When Cu3Mg2O6 [P1, no. 1] is calculated with DFT-r2SCAN, the magnetic moment is 0.0 μB/atom.
We ran PBE0 on Y3BO6 [Cmc21] and found that its volume per atom is 12 Å3/atom.
We ran DFT-HSE06 on KNa2Au3Se3 [P2_1/m, no. 11] and found that its computed direct gap Eg^dir is 2.71 eV.
We ran DFT-r2SCAN on Rb2Tl3Mo2I11 [Cm, no. 8] and found that its E_f is -0.8 eV atom⁻¹.
When Hf3Ru3SiP2 [P-62m, no. 189] is calculated with DFT-PBE, the E_f is -1.1 eV atom⁻¹.
When Rb2NiCl6 [P-3m1] is calculated with r2SCAN+rVV10, the volumetric mass density is 3.23 g/cc, the signed distance to the hull of all other phases (positive above) is 50 meV atom⁻¹ and the energy of cohesion is 3.05 eV atom⁻¹.
We ran r2SCAN+rVV10 on NaTlTeSe2 [Cmc21] and found that its volume per atom is 28 Å3/atom.
When LuNi2Al [F-43m, no. 216] is calculated with DFT-r2SCAN, the volumetric mass density is 8.86 g/cc, the signed distance to the hull of all other phases (positive above) is 464 meV atom⁻¹, the energy of cohesion is 4.45 eV atom⁻¹ and the electronic DOS g(EF) is 0.80 per eV per atom.
We ran DFT-r2SCAN on Lu2CI [I4_1/amd, no. 141] and found that its computed Eg is 0.0 eV.
We ran r2SCAN+rVV10 on Sc2ZrC2Cl2 [R-3m] and found that its magnetic moment is 0.0 μB/atom.
We ran DFT-r2SCAN on cubic spinel ZnIn2S4 and found that its computed Eg is 1.9 eV. In the lab, it shows a band gap of 2.0 eV (powder, UV-vis absorption edge).
We ran PBE0 on BeHfO3 [R-3c, no. 167] and found that its computed direct gap Eg^dir is 7.54 eV, its volumetric mass density is 7.48 g/cc and its signed distance to the hull of all other phases (positive above) is 123 meV atom⁻¹.
When Zr4TiPb3 [Cmcm, no. 63] is calculated with DFT-PBE, the E_f is -0.2 eV atom⁻¹.
We ran PBE0 on Be4Si2O7(OH)2 [Cmc2_1, no. 36] and found that its PBE0 band gap is 8.70 eV.
When FePtCu [Imm2, no. 44] is calculated with DFT-r2SCAN, the magnetic moment is 1.2 μB/atom.
We ran DFT-PBE on AgVO3 [C2/c] and found that its E_f is -1.7 eV atom⁻¹.